Computed values

As measured, ZrRh3 (Pm-3m) has a Debye temperature of 436 K (calorimetric). At the r2SCAN+rVV10 level, L12 ZrRh3 (Pm-3m, cubic) shows a longitudinal speed of sound of 6.05 km/s, a transverse speed of sound of 3.37 km/s and a Debye temperature of 450 K.

According to r2SCAN+D4, thallium mercury telluride (Tl2Hg3Te4) (C2/c, monoclinic) has a lattice constant a of 12.920 Å, a lattice constant b of 7.445 Å, a lattice constant c of 14.108 Å and a cell angle β of 116.92 degrees.

Experiment gives CsInCl3 (I4/m) an optical gap of 3.0 eV (charge-ordered distorted double perovskite, 300 K, optical absorbance). At the DD-r2SCANH with spin-orbit coupling level, cesium indium chloride (CsInCl3) (I4/m, tetragonal) (structure relaxed with r2SCAN+rVV10) shows a computed least direct gap of 3.68 eV.

At the vdW-DF-cx level, cubic elpasolite Cs2KMnF6 shows a spin moment of Mn of 3.17 μB.

At the optB88-vdW level, Li3NiCoMnO6 (C2, monoclinic) shows a net magnetic moment of 0.08 μB/atom.

Measurements on MnCO3 (R-3c) find a formation enthalpy of -892 kJ/mol (298.15 K, Holland-Powell assessment of calorimetry and phase equilibria). At the MS2 level, rhodochrosite (manganous carbonate) (R-3c, rhombohedral) shows a formation energy of -1.52 eV/atom.

At the GGA-PBEsol level, FeB-type YPt (Pnma, orthorhombic) shows a lattice constant a of 6.955 Å and a lattice constant c of 5.502 Å.

According to r2SCANh, ZrGeTe4 (Cmc21, orthorhombic) has a formation energy of -0.63 eV/atom.

In the lab, Ce2O3 (P-3m1) shows a band gap of 2.4 eV (optical measurement). At the r2SCAN0 level, Ce2O3 (dicerium trioxide) (P-3m1, trigonal) (based on the r²SCAN + U crystal structure) shows a computed band gap of 4.11 eV.

In experiments on CsCuZrS3 (Cmcm), the band gap is 1.42 eV (diffuse reflectance). According to rVV10, cesium copper zirconium sulfide (CsCuZrS3) (Cmcm, orthorhombic) has a computed band gap of 0.66 eV.

In the lab, MgMoO4 (C2/m) shows a band gap of 4.97 eV (single crystal, optical absorption edge). At the HSE06 hybrid DFT level, wolframite-type MgMoO4 (P2/c) shows a computed least direct gap of 4.10 eV.

According to G0W0 from PBE, γ-trigermanium tetranitride (at the r2SCAN geometry) has a computed least direct gap of 3.44 eV.